Calculated properties

Se3S (space group Im-3m) | PBEsol+D3(BJ) | volume: 19.7 Å³/atom
Sn5C4Ge (space group R3m) | PET-MAD-S 1.6 (machine-learned potential) | volume: 18.0 Å³/atom
orthorhombic Ga$_{2}$AlP$_{3}$ (space group #44) | PET-MAD-S 1.6 (machine-learned potential) | volume: 20.3 Å³/atom
orthorhombic HfZrTi$_{2}$O$_{8}$ (space group #47) | SevenNet-0 (machine-learned potential) | volume: 11.9 Å³/atom
α-quartz germanium oxide | PBEsol | volume: 13.1 Å³/atom [measured: volume 13.53 Å³/atom (diffraction)]
orthorhombic Ta$_{2}$VC$_{3}$ (space group #71) | PET-MAD-S 1.6 (machine-learned potential) | volume: 10.4 Å³/atom
BaAg2S2 (space group P-3m1) | SevenNet-0 (machine-learned potential) | volume: 24.7 Å³/atom [measured: volume 23.97 Å³/atom (diffraction)]
orthorhombic cadmium orthostannate | PBE | volume: 13.4 Å³/atom [measured: volume 12.51 Å³/atom (diffraction)]